DFT results

compound	space group	system	functional	remark	result	experimental value
MnBSn	No. 11	-	r²SCAN	-	density of states N(E) averaged over approximately E_F ± 0.2 eV 0.386 states/eV per atom	-
C7H3ClN2O2	No. 2	under 1.5 GPa	r2SCAN+D3(BJ)	-	volume per atom 11.1 A^3/atom	C7H3ClN2O2 (P-1) at ambient pressure: volume 12.91 Å³/atom (294 K, diffraction)
TaLi7O6	No. 146	[11-20]–[1-100] shear strain: +3%	PBEsol	-	calculated smallest direct gap 4.654 eV	-
PdTeI2	No. 11	[100]–[010] shear strain: +1.5%	r2SCAN+D3(BJ)	doubtful: this method may have relaxed the cell to another structure than the given one	density of states N(E) averaged over approximately E_F ± 0.2 eV 0.071 states/eV per atom	-